Simulation summary

Formula  Symmetry  Case  Method  Remark  Result  expt.
hexagonal zirconium nitride  No. 194  +0.5% uniaxial strain along [0001]  r²SCAN  -  lowest Γ-point phonon frequency excluding acoustic modes (imaginary reported as negative) 126.9 cm-1  -
ordered In<sub>0.5</sub>Ga<sub>0.5</sub>S  -  two-dimensional crystal  PBEsol+SOC  -  calculated E<sub>gap</sub> 2.05 eV  -
monoclinic AgCuAl  No. 12  +1.5% biaxial strain in the (001) plane  GGA-PBEsol  -  average volume per atom 14.4 Å³ per atom  -
tetragonal Pb<sub>3</sub>Ti<sub>2</sub>ZrO<sub>9</sub>  No. 123  -  PBE0  doubtful: the step to a band edge, which was taken from another method's bands, may not hold here  calculated minimum direct band gap 3.749 eV  -
tetragonal Mg<sub>4</sub>Bi<sub>2</sub>Se  No. 123  -  DFT-LDA  -  density ρ 5.223 g/cm3; average nearest-neighbour interatomic distance 2.845 Å; unit-cell parameter a 5.768 Å; unit-cell parameter c 5.678 Å; mean distance d<sub>avg</sub> of the 6 nearest atoms from the Bi site 2.869 Å  -
orthorhombic HfGeSi<sub>2</sub>O<sub>8</sub>  No. 44  at 20 GPa  AM05  -  electron band mass 0.46 m_0  -
tetragonal Ca<sub>2</sub>ZnN<sub>2</sub>  No. 139  -  PET-MAD-S 1.6 (machine-learned potential)  -  average volume per atom 15.9 Å³ per atom  volume = 16.26 Å³/atom (diffraction)
trigonal ordered CdSe<sub>0.5</sub>Te<sub>0.5</sub>  No. 156  -  PET-OMat-S (machine-learned potential)  without LO-TO splitting  top zone-centre optical mode 162 cm-1  -
Nb3Mo3AgAl  Pmm2  +1.2% uniaxial strain along [010]  PET-OMat-S (machine-learned potential)  -  strain energy 1.563 meV atom⁻¹; uniaxial stress (+ tensile, − compressive) 2.409 GPa  -
In3GaPAs3  R3m  +3% uniaxial strain along [11-20]  optB88-vdW  doubtful: the gap is so narrow that the bands may be crossed or inverted  calculated E<sub>gap</sub> 0.05 eV  -
orthorhombic FeCo<sub>3</sub>PtNi<sub>3</sub>  No. 25  -2.4% uniaxial strain along [010]  MACE-MPA-0 (machine-learned potential)  -  strain energy 7.000 meV atom⁻¹; uniaxial stress (+ tensile, − compressive) -7.895 GPa  -
orthorhombic AlB<sub>6</sub>N<sub>7</sub>  No. 42  -  r²SCAN+rVV10  -  calculated E<sub>gap</sub> 3.67 eV  -
monoclinic AgMnAsS<sub>3</sub>  No. 9  -  MACE-MPA-0 (machine-learned potential)  not the ground state  B<sub>0</sub> 36 GPa  -
cubic ordered Mg<sub>0.5</sub>Zn<sub>0.5</sub>Al<sub>2</sub>O<sub>4</sub>  No. 216  +0.75% biaxial strain in the (001) plane  GGA-PBE  doubtful  m<sub>h</sub>* (harmonic average over directions) 1.060 m_0  -
cubic carbon  No. 227  -  rSCAN  -  average volume per atom 5.6 Å³ per atom  volume = 5.67 Å³/atom (diffraction)
PdPtSn8  C222  +3% uniaxial strain along [100]  r²SCAN  -  longest Pd bond length in the first coordination shell 2.825 Å; mean lateral strain ε<sub>lat</sub> -0.882 %  -
hexagonal ordered Si<sub>0.5</sub>Ge<sub>0.5</sub>  No. 194  -  GGA-PBEsol  -  average volume per atom 17.7 Å³ per atom  -
trigonal TiNb<sub>3</sub>Rh<sub>6</sub>Al<sub>2</sub>  No. 164  -  GGA-PBE  doubtful: it includes the strain energy of another functional's geometry  E<sub>form</sub> -0.61 eV atom⁻¹  -
SnZrTe<sub>4</sub>  -  two-dimensional crystal, +2% biaxial strain in its plane  PET-OMat-S (machine-learned potential)  -  strain energy 5.254 meV atom⁻¹; average in-plane stress σ<sub>2D</sub> (+ tensile, − compressive) 0.825 N/m  -
α-LiFeO2-type lithium indium oxide  -  -3.6% biaxial strain in the (001) plane  GGA-PBEsol  -  unit-cell parameter a 4.183 Å; unit-cell parameter c 10.03 Å; density ρ 5.819 g/cm3; average nearest-neighbour interatomic distance 2.110 Å; shortest O–neighbor distance in the first coordination shell 2.110 Å; longest O bond length in the first coordination shell 2.231 Å  unstrained LiInO2 (tetragonal, α-LiFeO2 type, I41/amd): a = 4.316, c = 9.347 Å (X-ray diffraction)
hexagonal Y<sub>2</sub>CrMnO<sub>6</sub>  No. 187  -2.4% biaxial strain in the (10-10) plane  GGA-PBE  -  near-Fermi-level density of states (DOS, window half-width ≈ 0.2 eV) 0.254 states/eV per atom; spin polarization ratio near the Fermi energy 99.93 %; largest single-site spin moment (m<sub>max</sub>) 3.599 Bohr magnetons; strain energy 11.42 meV atom⁻¹; mean in-plane stress (negative in compression) -5.775 GPa  -
orthorhombic LaYAl<sub>2</sub>O<sub>6</sub>  No. 44  -  r²SCAN+rVV10  -  calculated E<sub>gap</sub> 4.64 eV  -
SiGe9  Imm2  -  r²SCAN  -  E<sub>form</sub> 0.00 eV atom⁻¹  -
HfZrGe2O8  I-4  -0.5% uniaxial strain along [110]  MACE-MPA-0 (machine-learned potential)  -  average volume per atom 10.7 Å³ per atom  -
monoclinic Pr<sub>2</sub>MnNiO<sub>6</sub>  No. 14  -  PBE+U  -  unit-cell parameter a 5.484 Å; length of lattice vector b 5.573 Å; unit-cell parameter c 9.517 Å; cell angle beta (conventional cell) 125.1 deg  a = 5.445, b = 5.47 Å (X-ray diffraction, on the paper's own axes)
orthorhombic Fe<sub>3</sub>Co<sub>3</sub>Ni<sub>2</sub>  No. 47  at 4 GPa  GGA-PBEsol  -  near-Fermi-level density of states (DOS, window half-width ≈ 0.2 eV) 0.997 states/eV per atom; spin polarization ratio near the Fermi energy -38.19 %; largest single-site spin moment (m<sub>max</sub>) 2.508 Bohr magnetons  -
trigonal Cr<sub>3</sub>AuZn<sub>2</sub>  No. 164  -  DFT-LDA  -  net magnetization 1.56 μ_B/atom  -
monoclinic GeSiN<sub>2</sub>O  No. 8  -2.25% biaxial strain in the (001) plane  CHGNet 0.3.0 (machine-learned potential)  -  average volume per atom 12.6 Å³ per atom  -
TaSiAs  P4/nmm  -  GGA-PBEsol  -  E<sub>form</sub> -0.58 eV atom⁻¹  -
rhombohedral ordered Al<sub>0.5</sub>InGa<sub>0.5</sub>O<sub>3</sub>  No. 146  -  MACE-MPA-0+D3(BJ) (machine-learned potential)  -  polycrystalline shear modulus in the Voigt-Reuss-Hill approximation 82.08 GPa; E<sub>VRH</sub> 214.9 GPa; C<sub>11</sub> 328.3 GPa; C<sub>12</sub> 160.3 GPa; C<sub>13</sub> 117.0 GPa; C<sub>33</sub> 263.7 GPa  -
α-quartz GeO2  P3221  -  DFT-LDA  -  calculated minimum direct band gap 3.771 eV  band gap = 6.6 eV (hexagonal, quartz type)
Sn4SSe3  P4/mmm  on the lattice of Ge4SSe3  HSE  -  calculated E<sub>gap</sub> 0.00 eV  unstrained Sn4SSe3 (alloy, Pnma): band gap = 0.99 eV (77 K)